Computed values

Ga₄AlBi₅(100) surface (Imm2, No. 44), 9.0 Å thin film by DFT (PBE) (remark: doubtful: it includes the strain energy of another functional's geometry) → surface energy γ 0.31 J m-2
tetragonal WSi2 (I4/mmm) by DFT (PBE) → average volume per atom 13.7 Å3/atom; vs experiment: volume = 13.48 Å³/atom (diffraction)
GeSi₃ (P3m1, No. 156), -1.5% biaxial strain in the (0001) plane by DFT (PBE) → a-axis lattice constant 3.844 angstrom, unit cell dimension c 6.478 angstrom
ilmenite-type LiAsO₃(112̄0) surface, 9.6 Å thin film by DFT (PBE) → electron affinity χ 4.48 eV
NaYF₄(112̄0) surface (R3̄m, No. 166), 5.7 Å thin film by vdW-DF → ionisation energy 8.01 eV
RuTeSe (Pmn21) by r²SCAN+rVV10 → average volume per atom 20.5 Å3/atom
MoWS₃Se (P3m1, No. 156), neutral tungsten-on-molybdenum antisite defect (W_{Mo}) (next to 6 S), 36-atom supercell, referenced to the pure elements by vdW-DF-cx (remark: doubtful: it includes the strain energy of another functional's geometry) → E_f 0.24 eV
rock salt RbBr(001) surface (Fm3̄m, No. 225), 10.2 Å thin film by DFT (PBEsol) → surface energy γ 0.10 J m-2
zinc-blende AlAs (F-43m), (110) surface, 10.0 Å film by PET-OMAD-S (machine-learned potential) → surface energy γ 0.78 J m-2
Mg₃SSeTe (Imm2, No. 44), substitutional arsenic on the sulfur site (As_{S}), 1 of 5 replaced by revTPSS → net spin magnetization integrated over the cell 1 μB, maximum local spin moment 0.320 μB
Ge₇Si₃ (R3m, No. 160) by DFT (PBE) → a-axis lattice constant 4.013 angstrom, unit cell dimension c 49.05 angstrom
Hf₃TiCN₃ (P4mm, No. 99), substitutional niobium on the hafnium site (Nb_{Hf}) (next to 4 C and 2 N), 16.7% Nb substitution by DFT (PBE) → a-axis lattice constant 3.175 angstrom, unit cell dimension c 8.981 angstrom, avg. dopant–NN distance (6 neighbors) 2.255 angstrom, atomic volume change ΔΩ/Ω_0 -1.319 %
SnSSe (P2/m, No. 10) by PBE+D3(BJ) → average volume per atom 24.1 Å3/atom
W₂S₃Se (Cm, No. 8), freestanding sheet, 3 ML by HSE06@PBE (remark: doubtful) → ionisation energy 5.70 eV
HfZrSe3Te (Pm), sheet, 2 layers by r²SCAN+rVV10 (remark: doubtful) → average DOS within approximately ±0.2 eV of the Fermi level 0.067 states/eV per atom
WMoS2Te2 (P-6m2), neutral Te-on-S antisite, 24-atom cell by DFT-LDA → calculated widest DOS gap near the Fermi level E_F 0.258 eV, calculated energy gap between occupied and unoccupied states 0.258 eV